Compound  Space group  Case  Functional  Remark  Highest phonon wavenumber at q = 0 (without LO–TO splitting) [cm⁻¹]  lab value
Fe3CoNi  R3m  -  MEAM (force field)  without LO-TO splitting  290  -
ScNbO<sub>4</sub>  P2<sub>1</sub>  -  MACE-MPA-0 (machine-learned potential)  without LO-TO splitting  744  -
WMoS4  -  sheet  optB88-vdW  without LO-TO splitting  443  -
antifluorite Mg<sub>2</sub>Pb  -  uniaxial [110] strain of -2%  DFT-PBE  without LO-TO splitting  234  -
Ru6BSi2  P-62m  -  SevenNet-0 (machine-learned potential)  without LO-TO splitting  530  -
CdVO<sub>3</sub>  P4mm  fixed PbVO<sub>3</sub> cell  MACE-MPA-0 (machine-learned potential)  without LO-TO splitting  834  -
TiN  -  -  DFT-PBEsol  without LO-TO splitting  536  -
TiO<sub>2</sub>  P3<sub>2</sub>21  fixed GeO<sub>2</sub> cell  PET-OMAD-S+D3(BJ) (machine-learned potential)  without LO-TO splitting  878  unstrained TiO2 (rutile, P42/mnm): highest zone-centre phonon = 24.78 THz, or 826.6 cm⁻¹ (B2g mode, Raman scattering)
RuCoAl<sub>2</sub>  Fm-3m  -  SevenNet-0 (machine-learned potential)  without LO-TO splitting  309  -
CdPb<sub>3</sub>TeSe<sub>3</sub>  Cm  -  MACE-MPA-0 (machine-learned potential)  doubtful; without LO-TO splitting  145  -
CuGe<sub>3</sub>Se<sub>3</sub>Te  P4/mmm  -  MACE-MPA-0 (machine-learned potential)  without LO-TO splitting  123  -
NiO  P4<sub>2</sub>/mmc  -  DFT-PBEsol  without LO-TO splitting  671  NiO (R-3m): highest zone-centre phonon = 398.6 cm⁻¹ (295 K, infrared reflectivity)
Cd<sub>2</sub>ZnTe<sub>3</sub>  Imm2  uniaxial [001] strain of +1.5%  DFT-PBEsol  without LO-TO splitting  174  -
NbPI  P-6m2  -  PBE+D3(BJ)  without LO-TO splitting  297  -
SnGe<sub>2</sub>O<sub>6</sub>  C2/c  ε<sub>biax</sub> = +1% in the (001) plane  rigid-ion Morse (force field)  without LO-TO splitting  1024  -
In<sub>2</sub>O  Pn-3m  -  MACE-MPA-0 (machine-learned potential)  without LO-TO splitting  236  -
Sc<sub>3</sub>Y<sub>2</sub>N<sub>5</sub>  R-3m  -  PET-OMat-S (machine-learned potential)  without LO-TO splitting  594  -
rutile NiF<sub>2</sub>  -  -  RPBE  not the ground state; without LO-TO splitting  469  -
CoMo<sub>2</sub>  Fmmm  -  vdW-DF-cx  without LO-TO splitting  267  -
delafossite CuRhO2  R-3m  -  SevenNet-0 (machine-learned potential)  without LO-TO splitting  587  -
cubic PbZrO3  Pm-3m  at 8 GPa  PET-OMat-S (machine-learned potential)  without LO-TO splitting  583  -
CoN<sub>2</sub>  P-3m1  fixed CoO<sub>2</sub> cell  rev-vdW-DF2  without LO-TO splitting  452  -
YAlSi<sub>2</sub>O<sub>7</sub>  C2  -  MACE-MPA-0 (machine-learned potential)  without LO-TO splitting  950  -
NaBiO<sub>2</sub>  P2<sub>1</sub>/m  -  MACE-MPA-0 (machine-learned potential)  without LO-TO splitting  512  -
2H-CrSe<sub>2</sub>  -  +2% biaxial strain in (0001), no Poisson relaxation  rev-vdW-DF2  without LO-TO splitting  385  -
GaSb  -  uniaxial [111] strain of +1.5%  PET-OMAD-S (machine-learned potential)  without LO-TO splitting  213  GaSb (F-43m): highest zone-centre phonon = 226 cm⁻¹ (by Raman scattering, on a bulk sample)
MnFe<sub>4</sub>Co<sub>2</sub>Ni<sub>3</sub>  P4mm  -  PET-OMat-S (machine-learned potential)  without LO-TO splitting  285  -
CdSi<sub>2</sub>  R-3m  -  DFT-PBEsol  without LO-TO splitting  443  -
ordered Sc<sub>0.625</sub>Al<sub>0.375</sub>N  R-3m  -  SevenNet-l3i5+D3(BJ) (machine-learned potential)  without LO-TO splitting  809  -
InBAsSb  P3m1  -  PBE+D3  without LO-TO splitting  570  -
YScN<sub>2</sub>  P4/mmm  uniaxial [110] strain of +0.8%  DFT-PBE  without LO-TO splitting  515  -
BaPbTi2O6  Pmm2  on the lattice of SrPbTi2O6  DFT-PBE  without LO-TO splitting  726  -